HfZrCo2Zn (Imm2), +1.5% uniaxial strain along [010] | HSE12s | calculated electronic band gap: 0.00 eV
Mg3ZnS2Te2 (Pmm2) | SOGGA11-X | calculated electronic band gap: 4.51 eV
CaPdTe (P-6m2), on the lattice of SrPdTe | AM05+SOC | calculated electronic band gap: 0.00 eV
VW (Cmmm) | HSEsol | calculated electronic band gap: 0.00 eV
ordered Hf$_{0.5}$Zr$_{0.5}$S$_{2}$ (P$\bar{3}$m1), under biaxial strain of +2.25% in the (0001) plane | B3PW91 | calculated electronic band gap: 2.16 eV
SbSBr (C2/m), under 2 GPa | vdW-DF2 | calculated electronic band gap: 1.15 eV; vs measured: SbSBr (Pnma) at ambient pressure: band gap 2.2 eV
cubic Laves phase LaIr$_{2}$, in the unit cell of NdIr$_{2}$ | r2SCAN | calculated electronic band gap: 0.00 eV; vs measured: unstrained LaIr2 (Fd-3m): band gap 0 eV (a metal, no gap)
TiSi$_{4}$C$_{5}$ (P3m1) | r2SCAN | calculated electronic band gap: 1.38 eV
Y$_{6}$In$_{2}$GaP$_{3}$ (C2/m), (010)-plane biaxial strain: +1%, cell clamped out of plane | HSE06 | calculated electronic band gap: 0.00 eV
Pb$_{6}$S$_{3}$Se$_{2}$Te (C2/m) | HSE06 | calculated electronic band gap: 0.83 eV
PbZrO$_{3}$ (Imma) | optB86b-vdW | calculated electronic band gap: 2.17 eV
AlGaSe$_{5}$ (I$\bar{4}$) | DD-r2SCANH | calculated electronic band gap: 2.50 eV
In2AlGaSe4 (I-42m) | rVV10 | calculated electronic band gap: 0.00 eV
Al$_{7}$P$_{3}$As$_{3}$Sb (R3m) | HSE06 | calculated electronic band gap: 0.78 eV
Ag$_{2}$ZnHfTe$_{4}$ (I$\bar{4}$2m) | MS-PBEl | calculated electronic band gap: 0.67 eV
MgTe (F-43m), +1.6% biaxial strain in the (001) plane | LDA | calculated electronic band gap: 2.29 eV; vs measured: unstrained MgTe (zincblende, F-43m): band gap 3.4 eV (direct, low temperature)
CaCoOS (Cmc2$_{1}$), shear strain of +3% between the [010] and [100] directions | PBEsol+DMFT | calculated electronic band gap: 2.81 eV
B2NSb (I-42d) | HSE06 | calculated electronic band gap: 1.92 eV
Ga$_{3}$P$_{2}$Sb (Cm) | HISS | calculated electronic band gap: 1.05 eV; vs measured: Ga3P2Sb (alloy, F-43m): band gap 1.7 eV (film, spectroscopic ellipsometry)
Ti$_{4}$TaV$_{3}$Mn$_{2}$ (Amm2) | HSE12s | calculated electronic band gap: 0.00 eV
TiTa2Nb3 (P4/mmm), -3% uniaxial strain along [110] | HSE06 | calculated electronic band gap: 0.00 eV
Ti$_{4}$VCo (P4/mmm) | PBEsol | calculated electronic band gap: 0.00 eV
Cs$_{3}$PS$_{4}$ (I$\bar{4}$3m) | HSE06 | calculated electronic band gap: 3.81 eV
CdV$_{2}$O$_{6}$ (Amm2) | SOGGA | calculated electronic band gap: 1.59 eV
tetragonal SnTiO$_{3}$ (P4mm) | HSE06 | calculated electronic band gap: 2.07 eV; vs measured: SnTiO3 (R-3): band gap 1.82 eV (powder, diffuse reflectance)
AgCdAsO4 (I-4), on the lattice of AgZnAsO4 | HSE06 | calculated electronic band gap: 2.28 eV
IrRhZnGa (F$\bar{4}$3m), under biaxial strain of -1.5% in the (110) plane | optB86b-vdW | calculated electronic band gap: 0.00 eV
Ba$_{2}$AgAs (R3m), in the unit cell of Ba$_{2}$AgP | HSE06 | calculated electronic band gap: 1.06 eV
Zr$_{3}$SnO$_{8}$ (P$\bar{4}$3m) | GW (G0W0 from LDA) | calculated electronic band gap: 5.70 eV
NaAuICl (R3m) | GW (G0W0 from HSE06) | calculated electronic band gap: 5.28 eV
ordered AlAs$_{0.2}$Sb$_{0.8}$ (R3m) | GAM | calculated electronic band gap: 0.35 eV
zincblende BeS | PBEsol | calculated electronic band gap: 2.91 eV; vs measured: band gap 5.5 eV